formula	symmetry	measured	theory	calculated band gap [eV]
hexagonal MoTe$_2$	P-6m2, hexagonal	MoTe2 (2H, P63/mmc): band gap = 0.88 eV (300 K, infrared measurement at ambient conditions)	PBEsol+DMFT	0.93